{"formula": "PaOs3B", "sg": "Pm-3m", "xc": "r²SCAN", "bulk elastic modulus [GPa]": 286}
{"formula": "Ga17In19N36:Ca (10 nm thick)", "xc": "HSE06 with charge correction, with the valence edge from PBE+U shifted to HSE06", "trap energy E_T − E_V [eV]": 0.5189}
{"formula": "Na2PbCl6", "sg": "P312", "xc": "r2SCAN+rVV10", "mean atomic volume [Å3/atom]": 26}
{"formula": "Ba2Rh3Ir", "sg": "R-3m", "xc": "GGA-PBEsol", "formation energy [eV per atom]": -0.1}
{"formula": "HfRuP(21-31) slab", "sg": "P-62m", "xc": "r²SCAN", "γ_surf [J m-2]": 2.0}
{"formula": "SrLa3ZnGa5", "sg": "Amm2", "xc": "r²SCAN", "largest site-resolved magnetic moment [μ_B]": 0.09, "magnetisation μ_0M [T]": 0.02, "absolute spin polarisation at the Fermi level [%]": 9}
{"formula": "NbSiAs", "sg": "P4/nmm", "xc": "r2SCAN+rVV10", "net magnetic moment μ [Bohr magnetons per atom]": 0.0}
{"formula": "defect complex of a threefold-coordinated vacancy with adjacent niobium and silicon impurities in HfO2 at Δμ(O) = −3.4 eV", "xc": "HSE", "remark": "Fermi level 2 eV below the conduction edge", "E^f [eV]": 4.30}
{"formula": "AlH3", "sg": "Fd-3m", "case": "Be on Al's site", "xc": "r2SCAN, against HSE06's band edges", "depth of the deepest CTL from the closest band edge [eV]": 2.15, "donor level below the CBM [eV]": 2.15, "acceptor ionization energy of the dopant [eV]": 2.15}
{"formula": "ZnCl2", "sg": "P-3m1", "xc": "r2SCAN+rVV10", "mean atomic volume [Å3/atom]": 21, "measured": "ZnCl2 (P21/c): volume = 25.33 Å³/atom (diffraction)"}
{"formula": "B2 CoGa", "sg": "Pm-3m", "xc": "r²SCAN", "largest site-resolved magnetic moment [μ_B]": 0.72, "magnetisation μ_0M [T]": 0.00, "absolute spin polarisation at the Fermi level [%]": 0.0, "energy by which FM order is favored over the best competing order [meV per magnetic atom]": -39}
{"formula": "tetragonal ReSi2", "xc": "r²SCAN", "formation energy [eV per atom]": -0.1, "measured": "formation enthalpy = -90.4 kJ/mol (tetragonal, 298 K, uncertainty 31.4 kJ/mol)"}
{"formula": "pyrochlore-type La2Zr2O7", "xc": "r2SCAN, at 300 K with vibrations", "phonon-corrected volume V at 300 K from the r2SCAN meta-GGA [Å3/atom]": 14.54, "measured": "volume = 14.26 Å³/atom (diffraction)"}
{"formula": "Th2CN", "sg": "I4_1/amd", "xc": "r²SCAN", "theoretical density [g cm⁻³]": 11.06, "cohesion energy [eV per atom]": 7.17, "D(E_F) [per eV per atom]": 0.332}
{"formula": "RhPtGe2", "sg": "Pmn2_1", "xc": "r²SCAN", "net magnetic moment μ [Bohr magnetons per atom]": 0.0}
{"formula": "ScRh3C(100) slab", "sg": "Pm-3m", "xc": "r²SCAN", "γ_surf [J m-2]": 1.9}
{"formula": "Sr2SF2", "sg": "P-3m1", "case": "(01-11) surface", "xc": "r²SCAN", "γ_surf [J m-2]": 0.4}
{"formula": "Li2PbF6", "sg": "P-31m", "xc": "r2SCAN+rVV10", "formation energy [eV per atom]": -2.7}
{"formula": "K2ZnO2", "sg": "Ibam", "xc": "the study of doping limits (r2SCAN, against HSE06's band edges)", "p-type pinning energy relative to the VBM [eV]": 0.08, "n-type doping limit (E_CBM − E_F) [eV]": 0.58}
{"formula": "Nb2CBi2", "sg": "P-3m1", "xc": "r²SCAN", "mean atomic volume [Å3/atom]": 21}
{"formula": "YOBr", "sg": "Pmmn", "xc": "PBEsol ΔSCF, scaled to measurement", "estimated E_abs (Ce³⁺, lowest 4f→5d) [eV]": 3.50}
{"formula": "K2NaInO3", "sg": "Cmme", "xc": "r²SCAN", "mean atomic volume [Å3/atom]": 18}
{"formula": "CaI2", "sg": "P-3m1", "xc": "r2SCAN+rVV10", "theoretical density [g cm⁻³]": 4.05, "E_hull (compound itself excluded from the hull) [meV per atom]": -704, "cohesion energy [eV per atom]": 3.56, "measured": "density = 4 g/cm³ (298 K), cohesive energy = 224.7 kcal/mol, or 3.248 eV per atom"}
{"formula": "tetragonal scheelite BiVO4(001) slab", "xc": "band alignment in G0W0 (on r2SCAN's bands)", "IP (G0W0) [eV]": 8.07, "one-shot GW electron affinity at the most stable facet [eV]": 4.62}
{"formula": "HgCl2", "sg": "Pnma", "xc": "HSE06+D3", "calculated band gap [eV]": 4.3, "measured": "optical gap = 4.45 eV (300 K, optical absorption edge)"}
{"formula": "ZrNi2Si2", "sg": "I4/mmm", "xc": "r²SCAN", "net magnetic moment μ [Bohr magnetons per atom]": 0.0}
{"formula": "beta-Mn-type Pd3Ag2S", "xc": "r²SCAN", "formation energy [eV per atom]": -0.2}
{"formula": "KNaRu2As2", "sg": "P4mm", "xc": "r2SCAN+rVV10", "calculated band gap [eV]": 0.0}
{"formula": "Zn2SnS4", "sg": "I-4", "xc": "r2SCAN+rVV10", "mean atomic volume [Å3/atom]": 22}
{"formula": "cubic antiperovskite Ca3SiO(110) slab", "case": "alternative termination", "xc": "r2SCAN+rVV10", "remark": "may be polar", "γ_surf [J m-2]": 1.6}
{"formula": "InSnO3F", "sg": "P42/m", "xc": "r2SCAN, with faces that a learned potential relaxed and DFT didn't", "5 nm particle formation energy from slabs optimized with a machine learning potential rather than DFT [eV per atom]": -1.817}
{"formula": "MgSO3", "sg": "R-3", "xc": "HSE06+D3", "net magnetic moment μ [Bohr magnetons per atom]": 0.0}